Simulation summary

With MACE-MPA-0 (machine-learned potential), we obtain for the Fe-Co-Mn-Ni compound FeCoMnNi in Pmmm (remark: not the ground state) a formation energy of -0.03 eV per atom.
With GW (G0W0@PBE), we obtain for La2ScAlO6 (lanthanum scandium aluminum oxide) in P4/mmm a theoretical smallest direct gap of 4.118 eV.
With PBE+D3(BJ), we obtain for WMoO4 (tungsten molybdenum oxide) in P-3m1 a hole mass (harmonic mean over directions) of 0.542 m_e, a shear modulus (Hill average) of 58.21 GPa, a Young's modulus (Hill average) of 147.6 GPa, an elastic constant C11 of 504.9 GPa and an elastic constant C12 of 174.1 GPa.
Experimentally, unstrained WSi2 (I4/mmm) has a volume of 13.48 Å³/atom (diffraction). Calculations on tetragonal WSi2 (-3.6% (001) biaxial strain) with PET-MAD-S 1.6 (machine-learned potential) yield a volume of 12.6 Å³ per atom.
With SevenNet-l3i5+D3(BJ) (machine-learned potential), we obtain for Cd3Sn3SSe5 in P3m1 a formation energy of -0.39 eV per atom.
With MACE-MPA-0 (machine-learned potential), we obtain for Zr2TiMoSi8 (zirconium titanium molybdenum silicide) in P2 a volume of 15.0 Å³ per atom.
Calculations on Ga2Al2SbPAs2 in Aem2 with LDA (remark: doubtful: it includes the strain energy of another functional's geometry) yield a formation energy of -0.32 eV per atom.
Calculations on Pt2NiAg2Cu7 in Pmmm with PBE yield a formation energy of 0.01 eV per atom.
Calculations on VF2 (vanadium fluoride) in P42/mnm with PBE yield a mean electron effective mass of 0.57 electron masses.
With rVV10, we obtain for ScPbPBr2 in P-6m2 a lowest optical phonon at the zone centre (negative if imaginary) of -77.40 cm⁻¹.
With PBE+U, we obtain for VCr2GaO6 (vanadium chromium gallium oxide) in C2 a largest spin moment on one atom of 2.950 μB.
With PBE+rVV10L, we obtain for ZnSn3O4 (zinc tin oxide) in P4mm (remark: doubtful: it includes the strain energy of another functional's geometry) a formation energy of -1.29 eV per atom.
With PET-OMAD-S (machine-learned potential), we obtain for Ga4PN3 in P-43m (on the lattice of Ga4AsN3) a bulk modulus of 119 GPa.
Calculations on SnGeTe2 in P4/mmm with PBE yield a bulk modulus of 43 GPa.
Calculations on TiHf2VO8 (titanium hafnium vanadium oxide) in P2 (keeping the TiHf2NbO8 lattice) with RPBE yield a theoretical band gap of 0.00 eV.
Calculations on the Dy-Fe-Ga compound Dy2FeGa8 in P4/mmm with PBE yield a volume of 18.3 Å³ per atom.
Calculations on Sn3Ge3Si2 in Pmm2 with PBE (remark: doubtful: it includes the strain energy of another functional's geometry) yield a formation energy of 0.12 eV per atom.
Calculations on RbCdF3 in Pm-3m (on the lattice of CsCdF3) with GW (G0W0@PBE) yield a theoretical band gap of 5.86 eV.
Calculations on BaPbSn2O6 (barium lead tin oxide) in Pmm2 (at a pressure of 8 GPa) with CHGNet 0.3.0 (machine-learned potential) yield a volume of 13.7 Å³ per atom.
Calculations on PbHgS2 (lead mercury sulfide) in R-3m with PBE yield an elastic constant C11 of 76.49 GPa, an elastic constant C12 of 60.57 GPa, an elastic constant C13 of 45.59 GPa, an elastic constant C33 of 82.39 GPa and an elastic constant C44 of 1.88 GPa.
With PBE, we obtain for YGdO3 (yttrium gadolinium oxide) in P3m1 a net magnetic moment of 1.40 μB per atom.
With PBEsol, we obtain for LiSbTe2 in R-3m (remark: without LO-TO splitting) a highest zone-center phonon frequency of 220 cm⁻¹.
Calculations on LuScSi2O7 in C2 (+1.6% (010) biaxial strain) with PBEsol yield a volume of 12.1 Å³ per atom.
Experimentally, unstrained AlSb (zincblende, F-43m) has a smallest direct gap of 2.2 eV (300 K). With PBE, we obtain for AlSb (aluminum antimonide) (under uniaxial strain of -3% in the [111] direction, other dimensions fixed) a theoretical smallest direct gap of 1.294 eV.
With mBJ, we obtain for BiScO3 (bismuth scandium oxide) in R3c (-1.5% (0001) biaxial strain) a mean electron effective mass of 0.72 electron masses.
When unstrained CdTe (zincblende, F-43m) is measured, the hole mass is 0.63 m_e (300 K). Calculations on hexagonal CdTe (+1% (0001) biaxial strain) with r2SCAN+rVV10 yield a hole mass (harmonic mean over directions) of 0.212 m_e.
With MACE-MPA-0 (machine-learned potential), we obtain for HfGeO4 in P-4m2 a lowest optical phonon at the zone centre (negative if imaginary) of 37.33 cm⁻¹.
Calculations on cinnabar-type HgTe (+1.5% (0001) biaxial strain) with PBE+D3 yield a lowest optical phonon at the zone centre (negative if imaginary) of 24.51 cm⁻¹.
With PBE, we obtain for TiSiO4 in P-3m1 a density of 1.882 g/cm³, a mean distance to the nearest neighbour of 1.698 Å, a lattice constant a of 5.464 Å, a lattice constant c of 9.551 Å and a mean distance from the Ti site to its 4 nearest neighbours of 1.792 Å.
Calculations on the Lu-Y-Au compound LuYAu6 in R-3m with MACE-MPA-0 (machine-learned potential) (remark: without LO-TO splitting) yield a highest zone-center phonon frequency of 138 cm⁻¹.
With PBEsol, we obtain for MgHgS2 (magnesium mercury sulfide) in R3m (-2.4% (0001) biaxial strain) a lattice constant a of 3.998 Å, a lattice constant c of 20.23 Å, a density of 5.142 g/cm³, a mean distance to the nearest neighbour of 2.456 Å, a shortest distance from S to its first shell of neighbours of 2.435 Å and a longest distance from S to its first shell of neighbours of 2.521 Å.
Calculations on Ga2Al4N3Sb3 in P3m1 (at a pressure of 2 GPa) with r2SCAN yield a density of states within about 0.4 eV of the Fermi level of 0.260 states/eV per atom.